First-principles data

When Ga(IO3)3 (P63) is calculated with HSE06, the least vertical distance from the electrons' band to the next, near its edge, in HSE06, up to 5 eV is 0.13 eV.
When GaTe2Tl (I4/mcm, #140) is calculated with HSE06, the calculated band gap is 0.9 eV. Experimentally, it has a band gap of 0.84 eV (thermal gap from electrical transport).
We ran r2SCAN on Ti6Cr7 (R-3m) (remark: the magnetic order is undecided) and found that its largest atomic moment is 0.60 μB, its magnetisation is 0.02 T, its size of the spin polarisation at Fermi level is 2 % and its lead of parallel spins over the best other order is 2 meV per magnetic atom.
We ran HSEsol on AgAlSSe (Cc, #9) and found that its calculated band gap is 2.6 eV.
We ran r2SCAN, against HSE06's band edges on the C interstitial (C_i) in bixbyite In2O3 and found that its defect's deepest level, from the nearer band edge is 0.48 eV.
When the (001) GeMgNiO4 surface (Imma, #74) is calculated with r2SCAN+U, the surface energy is 1.7 J/m2.
When an isolated W impurity in CoNi3Si8 (Pm-3m, #221) is calculated with r2SCAN, the heat of solution of W is 1.56 eV, the heat of solution of W at saturation is 2.22 eV and the change of volume by one atom of W is 15.5 Å³.
When CdHgMg2S4 (I-42m, #121) is calculated with r2SCAN, the bulk modulus is 59 GPa.
When the (001) Cd7HfSb16 surface (I222, #23) is calculated with r2SCAN+rVV10, the surface energy is 0.5 J/m2.
When LuTe2Tl (R-3m, #166) is calculated with HSE06, the calculated least direct gap is 2.14 eV and the calculated band gap with spin-orbit coupling is 0.91 eV.
When Ga substituting for Sn (GaSn) in O10Sn3Ti2 (Cmm2, #35) is calculated with r2SCAN, against HSE06's band edges, the defect's deepest level, from the nearer band edge is 0.46 eV and the defect's acceptor level, above the valence-band top is 0.46 eV.
When Ba2O3Ru (Immm, #71) is calculated with r2SCAN, the volume is 18 Å³/atom.
When Li2O7W2 (P-1, #2) is calculated with r2SCAN, the depth of the self-trapped electron's level is 1.83 eV and the electron self-trapping energy is 0.77 eV.
We ran r2SCAN+rVV10 on CdTe3Zn2 (Imm2, #44) and found that its volume is 30 Å³/atom.
When Cd3S4Zn (P-43m, #215) is calculated with G₀W₀@r2SCAN (with r2SCAN's spin-orbit coupling added), the calculated least direct gap by G0W0 with spin-orbit coupling is 2.58 eV and the calculated excess of the least direct gap over the band gap by G0W0 with spin-orbit coupling is 0.00 eV.
We ran r2SCAN+rVV10 on InTe2Y (R-3m, #166) and found that its density is 5.73 g/cm³, its energy above competing phases is 19 meV/atom and its cohesive energy is 4.14 eV/atom.